Simulation summary

We ran DFT-LDA on ordered Sn<sub>0.5</sub>Si<sub>0.5</sub>O<sub>2</sub> [C222<sub>1</sub>] (remark: doubtful: it includes the strain energy of another functional's geometry) and found that its formation energy is -2.27 eV per atom. We ran DFT (PBE) on CuGaAsCl [Cc] (+0.75% uniaxial strain along [010]) and found that its volume is 24.3 Å³ per atom. When Co<sub>3</sub>Fe<sub>2</sub>Pt<sub>3</sub> [P4mm] (under biaxial strain of +2.4% in the (001) plane, other dimensions fixed) is calculated with DFT (PBEsol), the net magnetic moment is 1.49 μB per atom. We ran DFT (PBEsol) on KLaO<sub>4</sub>Ti [P4/nmm] (under biaxial strain of +1.6% in the (001) plane, other dimensions fixed) and found that its energy relative to the unstrained cell is 4.817 meV/atom and its mean in-plane stress, positive in tension is 3.615 GPa. We ran HSE03 on MnNaO<sub>2</sub> [P-1] (uniaxial [001] strain of +1%, laterally clamped) and found that its theoretical band gap is 3.72 eV. We ran PET-MAD-S 1.6 (machine-learned potential) on Ag<sub>4</sub>O<sub>7</sub>V<sub>2</sub> [P-3m1] (remark: without LO-TO splitting) and found that its highest zone-center phonon frequency is 913 cm⁻¹. We ran Stillinger-Weber (force field) on CdHgTe<sub>3</sub>Zn [Imm2] and found that its volume is 31.9 Å³ per atom. When As<sub>2</sub>ErFeNd [C2/m] is calculated with DFT (PBE), the lattice constant a is 10.95 Å, the lattice constant b is 4.134 Å, the lattice constant c is 10.70 Å and the β of the conventional cell is 120.5 °. We ran SevenNet-0 (machine-learned potential) on CaCdGe<sub>2</sub>Li<sub>4</sub> [R-3m] and found that its volume is 17.9 Å³ per atom. We ran DFT (PBEsol) on HfO<sub>4</sub>V [P2<sub>1</sub>/c] (+1.6% axial strain in the [010] direction) and found that its net magnetic moment is 0.17 μB per atom. When ordered NiGe<sub>0.5</sub>Si<sub>0.5</sub> [Pmn2<sub>1</sub>] is calculated with PW91, the volume is 13.1 Å³ per atom. When BiLi<sub>2</sub>NbO<sub>6</sub> [R3] (-1% (0001) biaxial strain) is calculated with DFT (PBEsol), the theoretical smallest direct gap is 1.654 eV. We ran DFT (PBEsol) on AuGaTe<sub>2</sub> [Cmmm] (P4/mmm configuration, 67% heteroatomic pairs) (remark: doubtful: the k-mesh, or the interpolation on it, may be too coarse) and found that its density of states within about 0.4 eV of the Fermi level is 0.483 states/eV per atom. We ran DFT (PBEsol) on 4H-Ag [P6<sub>3</sub>/mmc] (P63/mmc before relaxation) and found that its density of states within about 0.2 eV of the Fermi level is 0.273 states/eV per atom and its mean Fermi velocity is 13.53 10⁵ m/s. When orthorhombic GeS is calculated with HSE06@PBE (remark: doubtful: the k-points may have missed a band edge, or a crossing of bands), the theoretical band gap is 1.64 eV. In experiments on it, the band gap is 1.59 eV (single crystal, room-temperature absorption). When layered LiCoO2 [R-3m] (+1% biaxial strain in the (0001) plane) is calculated with MACE-MPA-0 (machine-learned potential), the energy relative to the unstrained cell is 1.829 meV/atom and the mean in-plane stress, positive in tension is 3.341 GPa. We ran hybrid DFT (HSE06) on a sheet of ordered Sn<sub>0.5</sub>Ge<sub>0.5</sub>Te (isotropic in-plane strain of +4%) and found that its theoretical smallest direct gap is 1.327 eV. When FeNiPt [Imm2] is calculated with WC, the net magnetic moment is 1.25 μB per atom. When InAlO3 [R3m] is calculated with DFT (PBE), the elastic constant C33 is 297.6 GPa, the elastic constant C44 is 102.1 GPa, the Poisson's ratio (Hill average) is 0.295, the longitudinal speed of sound in a polycrystal is 7.260 km/s, the transverse speed of sound in a polycrystal is 3.913 km/s and the elastic Debye temperature is 579.0 K. When LaAgO2 [P-6m2] is calculated with PBEsol+D3, the theoretical band gap is 0.00 eV. We ran DFT (PBEsol) on CoMoNbRu [Pmmm] (-2.4% (001) biaxial strain) (remark: doubtful) and found that its energy relative to the unstrained cell is 13.69 meV/atom. We ran DFT (PBE) on GeO<sub>4</sub>Zr [P-4m2] and found that its mean electron effective mass is 0.26 electron masses. We ran TPSS on ordered Ta<sub>0.5</sub>Nb<sub>0.5</sub>Mo [P2/m] and found that its density of states within about 0.2 eV of the Fermi level is 0.642 states/eV per atom and its mean Fermi velocity is 6.193 10⁵ m/s. When rutile O<sub>2</sub>Ti (+0.5% (001) biaxial strain) is calculated with MACE-MPA-0 (machine-learned potential), the volume is 10.8 Å³ per atom. When unstrained O2Ti (P42/mnm) is measured, the volume is 10.38 Å³/atom (diffraction). When Co<sub>4</sub>MnNi<sub>3</sub> [P-4m2] (-3% (100) biaxial strain) is calculated with PET-OMat-S (machine-learned potential), the energy relative to the unstrained cell is 16.39 meV/atom and the mean in-plane stress, positive in tension is -8.688 GPa. We ran DFT (PBE) on CdS<sub>2</sub>Sn [P4mm] (remark: doubtful) and found that its density of states within about 0.2 eV of the Fermi level is 0.127 states/eV per atom. We ran DFT (PBEsol) on Ag<sub>3</sub>W [I4/mmm] and found that its density of states within about 0.2 eV of the Fermi level is 0.982 states/eV per atom and its mean Fermi velocity is 2.183 10⁵ m/s. We ran DFT (PBEsol) on AgAuCu<sub>2</sub> [P3m1] (-2.4% (10-10) biaxial strain) and found that its volume is 14.1 Å³ per atom. When C<sub>6</sub>Si<sub>5</sub>Sn [C2] (+2.4% (100) biaxial strain) is calculated with DFT (r2SCAN), the lattice constant a is 9.939 Å, the lattice constant b is 4.575 Å, the lattice constant c is 6.470 Å, the density is 3.950 g/cm³, the mean distance to the nearest neighbour is 1.920 Å and the shortest distance from C to its first shell of neighbours is 1.892 Å. We ran DFT (r2SCAN) on a sheet of MgO and found that its formation energy is -2.53 eV per atom. When a sheet of S<sub>8</sub>Sn<sub>3</sub>Zr (isotropic in-plane strain of +1.2%) is calculated with DFT-LDA, the mean electron effective mass is 0.38 electron masses. We ran PET-MAD-S 1.6+D3(BJ) (machine-learned potential) on Cs2Ca2Cl5Br [Cmmm] and found that its formation energy is -2.65 eV per atom.